First-principles data

N12-SX gives GaPbCsCl<sub>6</sub> (space group P312, No. 149) a computed energy band gap of 4.62 eV.
vdW-DF-cx predicts that CaO<sub>2</sub> (space group Immm, No. 71) (at 10 GPa) has a computed energy band gap of 1.83 eV.
DD-r²SCANH predicts that α-GaAgO<sub>2</sub> (+2% uniaxial deformation along [11-20], cell otherwise fixed) has a computed energy band gap of 2.44 eV. Experiment gives unstrained GaAgO2 (3-layer polytype, R-3m) a band gap of 2.5 eV (powder, diffuse reflectance).
HSE06 hybrid DFT predicts that AlAuZr (space group P6<sub>3</sub>/mmc, No. 194) (ε_[11-20] = -3%, uniaxial) has a computed energy band gap of 0.00 eV.
optB86b-vdW gives BaSrCu2S2F2 (space group P4mm) (+2.4% shear strain between [110] and [001]) a computed energy band gap of 1.65 eV.
AM05 predicts that MnCN<sub>2</sub> (space group P-6m2, No. 187) (fixed FeCN<sub>2</sub> cell) has a computed energy band gap of 0.00 eV. When unstrained MnCN2 (R-3m) is measured, the band gap is 3.4 eV (powder, 295 K, N K-edge X-ray emission and absorption).
HSE12s predicts that LiO<sub>8</sub> (space group C2, No. 5) (remark: doubtful: it relaxed to a cell whose proportions differ from the given one's by over 8%) has a computed energy band gap of 0.00 eV.
SCAN+rVV10 gives TeO2 (space group Pmc21) a computed energy band gap of 3.27 eV. Measurements on TeO2 (P43212) find a band gap of 3.69 eV (powder, 295 K, diffuse reflectance).
HISS+SOC gives VTiCN (space group P4/nmm) a computed energy band gap of 0.00 eV.
HSE06 hybrid DFT predicts that InPdPtY (space group F-43m, No. 216) has a computed energy band gap of 0.00 eV.
r2SCAN meta-GGA predicts that AlGeO3 (space group P-31m) has a computed energy band gap of 4.10 eV.
DD-RSH-CAM gives Ga<sub>2</sub>PSb (space group Pmc2<sub>1</sub>, No. 26) a computed energy band gap of 0.83 eV.
DFT-LDA predicts that Sr2ScPO6 (space group Fm-3m) has a computed energy band gap of 3.72 eV.
GGA-PBEsol predicts that ZnRh2Ga (space group Fm-3m) has a computed energy band gap of 0.00 eV.
r²SCAN+D4+SOC predicts that SrCaZn2Cl8 (space group I-4) (+5.4% shear strain between [001] and [110]) has a computed energy band gap of 5.11 eV.
DFT-LDA predicts that Li<sub>2</sub>CsAsBr<sub>6</sub> (space group R-3, No. 148) has a computed energy band gap of 3.07 eV.